TiNb3S6 (P6322): calculated and measured properties

Lattice constant a. Calculations give 5.714 Å with DFT (PBEsol) and 5.788 Å with r2SCAN meta-GGA. Experiment gives 5.743 Å (single crystal, single-crystal X-ray diffraction).

Lattice constant c. Calculations give 12.5 Å with r2SCAN meta-GGA and 12.33 Å with DFT (PBEsol). Measurements give 12.416 Å (single crystal, single-crystal X-ray diffraction).